[r2SCAN] Cr8KO13 in R-3: largest on-site spin moment = 2.820 μB
[PBEsol] AgCrSe2 in R3m: largest on-site spin moment = 2.884 μB; vs experiment: ordered moment = 2.55 μB (for Cr, powder neutron diffraction)
[PBEsol] Ho2O2S in P-3m1: largest on-site spin moment = 3.826 μB; vs experiment: ordered moment = 7.9 μB (for Ho, 1.5 K)
[PBE+U] CoNi3O4 in P2/m: largest on-site spin moment = 2.618 μB
[PBE0] CrNaP2S7 in C2, +1.2% biaxial strain in the (001) plane: largest on-site spin moment = 3.009 μB
[HSE03] C2CoN2S2, nanosheet, +6% uniaxial strain in its plane, at right angles to a shortest lattice vector: largest on-site spin moment = 0.925 μB
[PBE+U] Ba5CrO15Ti4 in Cmmm: largest on-site spin moment = 2.580 μB
[r2SCAN] Tl5CrF9 in Pmc21: largest on-site spin moment = 2.040 μB
[PBEsol] GdTaO4 in P2/c: largest on-site spin moment = 6.784 μB
[PBEsol0] cubic perovskite CsF3Mn (remark: not the ground state): largest on-site spin moment = 4.663 μB; vs experiment: ordered moment = 4.77 μB (for Mn, 10 K, neutron powder diffraction)
[PBE+U] Ag6Cr2F18Mn in P-3m1: largest on-site spin moment = 3.040 μB
[r2SCAN] Ag4Cr2O5 in Fddd: largest on-site spin moment = 2.760 μB
[PBE] B3C3Co23 in R3m: largest on-site spin moment = 2.000 μB
[PBE] CrF2 in P2_1/c: largest on-site spin moment = 4.061 μB; vs experiment: ordered moment = 3.6 μB (for Cr, give or take 0.2, at 1.9 K, by neutron diffraction, on a powder)
[PBE] CaCuV4O12 in P-1: largest on-site spin moment = 0.590 μB
[HSEsol] S2V in P-3m1, on the lattice of SnS2: largest on-site spin moment = 1.169 μB